{"compound": "SnGe7", "space_group": "Amm2", "method": "PBEsol", "computed band gap [eV]": 0.00, "lab value": "SnGe7 (alloy, Fd-3m): band gap = 0.49 eV (film, 4 K, photoluminescence peak)"}
{"compound": "AgLuS₂", "space_group": "R3̄m", "method": "PBE0@PBE", "computed band gap [eV]": 3.82}
{"compound": "ZrTi₂PtSi₄", "space_group": "Pm", "system": "-1% (001) biaxial strain", "method": "PBEsol", "computed band gap [eV]": 0.00}
{"compound": "ScFeCl₆", "system": "two-dimensional (2D) nanosheet", "method": "HSE06", "computed band gap [eV]": 3.12}
{"compound": "ZrPd4AuZn2", "space_group": "R-3m", "system": "at 10 GPa", "method": "r²SCAN", "computed band gap [eV]": 0.00}
{"compound": "K₂TiCl₆ (potassium hexachlorotitanate(IV))", "space_group": "P2₁/c", "system": "at the lattice parameters of K₂SnCl₆", "method": "r²SCAN", "computed band gap [eV]": 2.62}
{"compound": "tetragonal trizinc diphosphide", "system": "ε = -3% along [110], all other strain components zero", "method": "HSE06@PBE", "computed band gap [eV]": 0.94, "lab value": "unstrained Zn3P2 (tetragonal, P42/nmc): band gap = 1.5 eV (direct)"}
{"compound": "Ba₂OsH₆", "space_group": "Fm3̄m", "method": "r²SCAN", "computed band gap [eV]": 2.25}
{"compound": "PbZnSeTe", "space_group": "R3m", "method": "LDA", "computed band gap [eV]": 0.00}
{"compound": "PbCdH₄", "space_group": "P4/mmm", "method": "r²SCAN", "computed band gap [eV]": 0.00}
{"compound": "ZnO (zinc monoxide)", "space_group": "P4/mmm", "system": "+2.4% biaxial strain parallel to (001), zero out-of-plane strain", "method": "rVV10", "computed band gap [eV]": 0.00, "lab value": "unstrained ZnO (phase not stated): band gap = 3.4 eV (bulk, experimental value)"}
{"compound": "ZnSnN₂ (zinc tin nitride)", "space_group": "R3m", "system": "P = 10 GPa", "method": "PBE+D3", "computed band gap [eV]": 0.00}
{"compound": "BN (boron nitride)", "space_group": "Fmm2", "method": "LDA", "computed band gap [eV]": 3.21, "lab value": "BN (hexagonal, P63/mmc): band gap = 5.9 eV"}
{"compound": "BaPbHf₂O₆", "space_group": "Amm2", "method": "PBEsol", "computed band gap [eV]": 3.72}
{"compound": "4H-germanium", "system": "-2.4% (0001) biaxial strain", "method": "GFN1-xTB (tight binding)", "computed band gap [eV]": 0.00}
{"compound": "elpasolite caesium lithium yttrium chloride", "method": "HSE06", "computed band gap [eV]": 6.38, "lab value": "band gap = 7.5 eV (estimate from optical spectroscopy)"}